DFT results

## rhombohedral Ge7Si3 (R3m, rhombohedral)
DFT-PBEsol results
a-axis length: 3.966 Å
c lattice constant: 48.54 Å

## monoclinic BiS2 (C2/m, monoclinic)
DFT (r2SCAN) results
smallest interatomic separation: 2.055 Å

## monoclinic FeCoPtNi (P2/m, monoclinic)
SevenNet-l3i5 (machine-learned potential) results
modulus of rigidity (Hill average): 68.67 GPa
Young's modulus E in the Hill approximation: 184.6 GPa
isotropic Poisson ratio (VRH): 0.344

## orthorhombic NaNO2 (Imm2, orthorhombic)
DFT (r2SCAN) results
theoretical energy band gap: 2.83 eV
experimental value: optical gap = 3.22 eV (77 K, optical absorption onset)

## BiSbSeTe2, neutral Se vacancy (next to 1 Bi and 2 Sb) in a sheet, 20-atom cell
SCAN results
remark: doubtful
ionization energy: 5.05 eV

## tetragonal Hf4N3(100) surface (I4/mmm, tetragonal), 11.3 Å film
PET-OMat-S (machine-learned potential) results
surface energy σ: 1.61 J/m²

## chalcopyrite AgGaTe2(110) surface, 4.5 Å film
hybrid DFT (HSE06) results
theoretical minimum direct band gap: 2.704 eV
experimental value: bulk AgGaTe2 (chalcopyrite, I-42d): band gap = 1.32 eV (direct)

## trigonal Sc2InN3(10-10) surface (P-3m1, trigonal), 5.6 Å film
DFT-PBEsol results
vacuum work function: 2.96 eV